Computed values

LaCuOS (lanthanum copper oxysulfide) (P4/nmm, tetragonal) | PBE | volume 17 Å³ per atom; vs experimental value: volume = 17.00 Å³/atom (diffraction)
MgZnO2 (P-4m2), +0.5% biaxial strain in the (001) plane | PBE | energy relative to the unstrained cell 0.165 meV/atom | mean in-plane stress, positive in tension 0.485 GPa
Eu-Pt-In compound Eu$_2$Pt$_2$In (C2/c, monoclinic) | PBE+U | calculated gap between filled and empty bands at the mesh's k-points, which can be wider than the band gap (0 if under 0.1 eV) 0.00 eV
ordered In$_{0.75}$Al$_{0.25}$N (Pm, monoclinic), biaxial ε$_∥$ = +1.5%, (001) plane | HSE06@PBE | calculated smallest direct gap 1.289 eV
Co-Ag-Cu compound CoAg$_2$Cu (Pmm2, orthorhombic), biaxial ε$_∥$ = +1.5%, (001) plane | PET-OMat-S (machine-learned potential) | energy relative to the unstrained cell 3.001 meV/atom | mean in-plane stress, positive in tension 2.124 GPa
indium scandium oxide (InScO$_3$) (P6$_3$/mmc, hexagonal), biaxial ε$_∥$ = +0.75%, (0001) plane | rev-vdW-DF2 | electron effective mass 0.30 electron masses
zinc-blende mercury selenide | PBE+D3 | shear modulus (Hill average) 11.37 GPa | Young's modulus (Hill average) 31.63 GPa | elastic constant C11 55.70 GPa | elastic constant C12 44.60 GPa | elastic constant C44 18.30 GPa; vs experimental value: shear modulus = 14.8 GPa (isotropic average of measured elastic constants), C11 = 62.2 GPa (zinc blende, 292 K, ultrasound), C12 = 51 GPa (single crystal), C44 = 23 GPa (single crystal)
FeCr$_2$S$_2$Se$_2$ (C2/m, monoclinic), +1.6% biaxial (001) strain at constant perpendicular cell length | PBE | magnetic moment 0.3 μB per atom
Y2Mn2O7 (Fd-3m), spins ferromagnetic | HSE03 | magnetic moment 0.5 μB per atom; vs experimental value: Y2Mn2O7 (Fd-3m): saturation moment per atom = 0.4818 μB (powder, 5 K, magnetization versus field)
SiPS3 (Pc) | vdW-DF2 | calculated smallest direct gap 1.823 eV
Pb4Sn3Te7 (C2/m) | LDA (remark: doubtful: it includes the strain energy of another functional's geometry) | formation energy -0.3 eV per atom
B$_2$AlP$_2$Sb (P3m1, trigonal) | PBEsol | electron effective mass 0.36 electron masses
barium mercury indium oxide (Ba$_2$HgIn$_2$O$_6$) (R-3m, rhombohedral) | HSE06@PBE | calculated band gap 1.6 eV
SnSe$_2$ (tin diselenide), sheet | HSE06 | calculated band gap 1.5 eV
ordered Sn$_{0.5}$Ge$_{2.5}$N$_4$ (R-3m, rhombohedral), biaxial ε$_∥$ = -0.8%, (11-20) plane | PBEsol | volume 10 Å³ per atom
Ru-Ir-Co compound Ru$_3$Ir$_2$Co (P-3m1, trigonal) | PBE | density of states within about 0.2 eV of the Fermi level 1.062 states/eV per atom | spin polarisation near the Fermi level -7.87 % | largest spin moment on one atom 1.283 μB